Computed values

compound; symmetry; method; B0 [GPa]; expt.
RhNiSr₂; R3m; r²SCAN; 26; -
Ni₃BaSi₂; C2/m; r²SCAN; 67; -
ZnBi₂O₄; C2/m; r²SCAN+rVV10; 71; -
RbC₃O₃; C2/m; r²SCAN+rVV10; 31; -
Ga₂BaGeS₆; P1; r²SCAN; 33; -
SnSbSe₂Cl; Pnma; r²SCAN+rVV10; 18; -
Ti3Fe5P4; Pm; r²SCAN; 171; -
Ti₂Y₂O₅S₂; I4/mmm; r²SCAN; 142; -
Mg₂P₂Se₆; R3̄; r²SCAN+rVV10; 28; -
CuPd₆Mn₂; P4₂/mnm; r²SCAN; 161; -
Ti₄CaN₆; Cmcm; r²SCAN; 215; -
NiVGe; Pnma; r²SCAN; 156; -
Bi₂Pb₄S₇; Cmcm; r²SCAN+rVV10; 55; -
InY₂; P6₃/mmc; r²SCAN; 57; -
SnPtMg₂; P6₃/mmc; r²SCAN; 94; -
V₉O₁₇; P1̄; r²SCAN+U; 214; -
Al₃CuNb₂; R3̄m; r²SCAN; 163; -
Al₅Ir₆Mg; Immm; r²SCAN; 237; -
MnHf₂; Fd3̄m; r²SCAN; 99; -
Al₆C₃N₂; R3̄m; r²SCAN; 178; -
PbMg₈; I4/mmm; r²SCAN; 40; -
CdSiN2; Pna21; r²SCAN; 190; -
Zn₂CaSb₂; P3̄m1; r²SCAN; 50; -
Ca6Ga7O16; I-43d; r²SCAN; 96; -
α-SnO; P4/nmm; r²SCAN+rVV10; 46; bulk modulus = 35 GPa (powder, energy-dispersive X-ray diffraction under pressure)
AlNaTe₂; I4̄2d; r²SCAN; 24; -
MAX-phase Ti₂GeC; -; r²SCAN; 166; bulk modulus = 211 GPa (298 K, compression)
SrP₂; P2₁/c; r²SCAN; 42; -
HfVO4; C2/m; r²SCAN; 151; -
Th₄LaN₅; I4/m; r²SCAN; 174; -
CuK₄CsAs₂; P6₃/mmc; r²SCAN+rVV10; 19; -
ReV₇Ca₁₂O₃₂; P1; r²SCAN; 84; -